compound	space group	system	experimental value	functional	remark	result
barium calcium tantalate (Ba$_3$CaTa$_2$O$_9$)	P6$_3$/mmc	-	-	PBEsol	-	volume 15 Å³/atom
AlB$_3$N$_4$	P$\bar{4}$3m	uniaxial strain ε = +3% along [111]	-	HSE06@PBE	-	calculated smallest direct gap 4.881 eV
In3GaSe4	I422	-	-	PET-OMAD-S (machine-learned potential)	-	formation energy -0.4 eV/atom
HfZr3S8	P-42m	-	-	SevenNet-0 (machine-learned potential)	-	formation energy -1.4 eV/atom
copper scandium oxide (CuScO$_2$)	P6$_3$/mmc	keeping the CuGaO$_2$ lattice	unstrained CuScO2 (3-layer polytype, R-3m): optical gap = 3.88 eV (powder, UV-vis absorption spectra)	MS2	-	calculated smallest direct gap 1.967 eV
Mo$_2$W$_3$Ta	Amm2	[100], [001] shear strain component = +6.75%	-	r²SCAN	-	mean distance to the nearest neighbour 2.652 Å; shortest distance from W to its first shell of neighbours 2.640 Å; longest distance from W to its first shell of neighbours 3.211 Å
Mo$_3$WO$_{12}$	Pm	-0.5% biaxial strain parallel to (001)	-	HSE06@PBE	-	calculated smallest direct gap 3.765 eV
HfSSe	-	sheet	-	r²SCAN	doubtful	ionization potential 6.1 eV